First-principles data

Compound & Space group & System & measured & Theory & Remark & Result \\
\hline
Y4Ge3 & I-43d & (211) surface & - & r2SCAN meta-GGA & - & adsorption energy of whole H2O in r2SCAN -1.17 eV \\
zinc tin oxide (Zn2SnO4) & P4122 & (210)-oriented surface & - & r2SCAN meta-GGA & - & surface energy 1.40 J/m² \\
CaLaAlO4 & I4mm & - & - & HSEsol & - & net moment 0.00 μB per atom \\
La2Ir2Si & C2/c & (110) surface & - & DFT-LDA & - & work function 2.64 eV \\
manganese iron silicide (MnFeSi2) & P21 & - & - & r2SCAN meta-GGA & - & net moment 0.79 μB per atom \\
In3Se2S2 & C2/m & - & - & r2SCAN+rVV10 & - & shear modulus 31 GPa; Young's modulus 78 GPa \\
hafnium zirconium nitride (HfZr5N5) & C2/m & dilute-limit Ga incorporation & - & r2SCAN meta-GGA & - & heat of solution of Ga 2.40 eV; heat of solution of Ga at saturation 3.96 eV; change of volume by one atom of Ga 16.4 Å³ \\
magnesium gallium selenide (Mg2Ga2Se5) & P-3m1 & - & - & HSE06+D3 & - & energy of formation -1.05 eV per atom \\
LaGeBi(131) surface & Cmcm & - & - & r2SCAN+rVV10 & - & work function 3.70 eV \\
barium strontium tantalum oxide (Ba3SrTa2O9) & P-3m1 & (0001)-oriented surface, on: cation & - & r2SCAN meta-GGA & - & adsorption energy of NH3 on a metal or metalloid ion -0.87 eV \\
Al2GeSe & P-4m2 & (112) surface & - & band alignment in G0W0 (on r2SCAN's bands) & - & ionisation energy by G0W0 at the most stable face 5.81 eV; electron affinity by G0W0 at the most stable face 4.31 eV \\
barium gallium selenide (Ba5Ga4Se10) & Fmm2 & - & - & HSE06 hybrid DFT & - & computed band gap 2.84 eV \\
chalcopyrite CdGeAs2 & - & - & band gap 0.53 eV (chalcopyrite, 298 K), band gap 0.57 eV & HSE06 hybrid DFT & - & computed least direct gap 0.44 eV; computed band gap with spin-orbit coupling 0.38 eV \\
lanthanum tantalum rhenium oxide (La3TaReO10) & Cm & neutral O vacancy (VO), O-rich & - & r2SCAN meta-GGA & - & defect formation energy 3.14 eV \\
Sr3Ta4O12F2 & R-3m & (10-11) surface & - & r2SCAN meta-GGA & may be polar & surface energy 1.88 J/m² \\
Hf3CuGa3 intermetallic & C2/m & (20-1)-oriented surface & - & r2SCAN meta-GGA & - & surface energy 1.66 J/m² \\
mercury zinc telluride (Hg2ZnTe3) & Cc & - & - & HSE06 hybrid DFT & - & computed band gap 0.65 eV \\
strontium magnesium antimonide (Sr2MgSb2) & Cmc21 & - & - & r2SCAN+rVV10 & - & density 4.36 g/cm³; energy above competing phases -29 meV/atom; cohesive energy 3.38 eV/atom \\
B2 Mg0.5Hg0.5 & - & - & volume 20.35 Å³/atom (diffraction) & r2SCAN+rVV10 & - & volume 20.2 Å³ per atom \\
copper cadmium aluminum sulfide (CuCdAlS3) & Cm & - & - & HSE06 with spin-orbit coupling where it matters, averaged at 300 K, over all directions & - & mean hole mass in HSE06 0.85 mₑ \\
silver selenide (Ag8Se) & I4/mmm & - & - & TASK & - & computed band gap 0.00 eV \\
Pd3Al2 & I4/mmm & (110) surface & - & r2SCAN meta-GGA & - & work function 4.83 eV \\
Ca2MgSi2O7 & P-421m & - & - & r2SCAN meta-GGA & - & shear modulus 40 GPa; Young's modulus 107 GPa \\
Lu2O2S & P-3m1 & (01-11) surface & - & band alignment in G0W0 (on r2SCAN's bands) & - & ionisation energy by G0W0 6.83 eV; electron affinity by G0W0 at the most stable face 2.07 eV \\